First-principles data

formula, symmetry, case, lab value, method, remark, result
CdMg3Se3Te, R3m, -, -, SevenNet-l3i5 (machine-learned potential), -, formation enthalpy -1.00 eV/atom
tetragonal KCuC2, P4/mmm, -, -, LDA, -, calculated energy band gap 1.62 eV
tetragonal Ti2N2O, I4/mmm, -, -, SevenNet-l3i5 (machine-learned potential), -, formation enthalpy -1.96 eV/atom
monoclinic SrCaMgSe3, C2/c, -, -, r2SCAN, -, volume per atom 25.9 A^3/atom
tetragonal LaYV2O8, I-4m2, at 12 GPa, -, PBEsol, -, lowest zone-center optical phonon frequency (negative if imaginary) -93.55 cm⁻¹; mean electronic dielectric constant ε∞ 4.472; mean long-wavelength refractive index 2.115; birefringence Δn (ne − no) 0.197
cubic ZnCu3, Fm-3m, -, -, HSE06, -, volume per atom 12.5 A^3/atom
L12 TiPd3, Pm-3m, -1.5% biaxial strain in the (111) plane, -, OFR2, -, average band velocity magnitude at EF 2.315 10⁵ m/s; elastic strain energy 9.145 meV atom⁻¹; ⟨σ∥⟩ (tension positive) -6.789 GPa
tetragonal InGa2AlSb4, I-4, -, -, HSE06, doubtful: it includes the strain energy of another functional's geometry, formation enthalpy -0.25 eV/atom
trigonal CsNa2I3, P-3m1, -, -, rSCAN, -, formation enthalpy -1.63 eV/atom
Nb2MoRu, Fm-3m, -, -, mBEEF, -, electronic DOS in a window of about ±0.2 eV centered on the Fermi energy 0.476 states/eV per atom; average band velocity magnitude at EF 4.055 10⁵ m/s
tetragonal Al3PSb2, I-4m2, at 6 GPa, -, HSE06, -, calculated energy band gap 1.47 eV
rhombohedral Y2Se3, R-3c, -, -, B3PW91, -, calculated minimum direct band gap 3.531 eV; arithmetic mean of the Voigt and Reuss shear moduli 23.52 GPa; Young's modulus E in the Hill approximation 62.73 GPa; single-crystal elastic constant C11 92.91 GPa; single-crystal elastic constant C12 52.24 GPa; single-crystal elastic constant C13 46.82 GPa
beta-BaZrP2O8, -, -, -, r2SCAN, without LO-TO splitting, highest-frequency Γ mode without LO–TO splitting 1207 cm⁻¹
rhombohedral Ba3Lu4O9, R3, -, "band gap 5.64 eV (powder, diffuse reflectance)", B3PW91, -, calculated energy band gap 5.33 eV
tetragonal Ir3ZnGa2, P4/mmm, -, -, PET-OMat-S (machine-learned potential), -, compression modulus 209 GPa
Ti6PdPb, Pm-3, -, -, PBEsol, -, compression modulus 132 GPa